Simulation summary

DFT (PBEsol) predicts that orthorhombic LiAgS (Pnma) has a crystal density of 4.461 g/cm^3, a mean NN distance of 2.386 Å, an a-axis length of 7.387 Å, a cell length b of 4.575 Å, a unit cell dimension c of 6.470 Å and a mean distance d$_{avg}$ of the 3 nearest atoms from the Li site of 2.428 Å.
DFT (PBE) gives tetragonal NiCo$_2$Fe (P4/mmm) a net magnetization of 1.60 μB/atom.
DFT (PBE) gives tetragonal VTaO$_5$ (I4mm) (at 12 GPa) a volume of 15.9 A^3/atom. Measurements on VTaO5 (Pnma) at ambient pressure find a volume of 16.19 Å³/atom (diffraction).
DFT (PBEsol) gives fcc Ni an elastic stiffness c12 of 186.6 GPa, an elastic stiffness c44 of 149.3 GPa and a largest local spin magnetic moment μ$_{spin}$ of 0.701 μ_B. Experimentally, Ni (Fm-3m) has a C12 of 150 GPa (10 MHz pulse-echo), a C44 of 124 GPa (cubic, single crystal, 298 K, adiabatic) and an ordered moment of 0.6 μB (for Ni, reduced to saturation at 0 K).
PBE+D3 gives tetragonal InMgAg$_4$La$_2$ (P4/mmm) a density of states N(E) averaged over approximately E$_F$ ± 0.2 eV of 0.725 states/eV per atom.
mBJ predicts that Li2ZrWO6 (R3) (remark: doubtful) has a harmonic mean of the directional hole effective masses of 2.721 m₀.
DFT (PBEsol) gives rhombohedral ScBiO$_3$ (R3m) (at 5 GPa) (remark: without LO-TO splitting) a maximum zone-center phonon frequency (no LO-TO splitting) of 644 cm^-1.
PET-MAD-S 1.6 (machine-learned potential) predicts that orthorhombic Ta$_2$O$_5$ (Cmmm) (-2.4% equibiaxial strain in (001)) has a volume of 13.2 A^3/atom. As measured, unstrained Ta2O5 (Pmmm) has a volume of 12.73 Å³/atom (diffraction).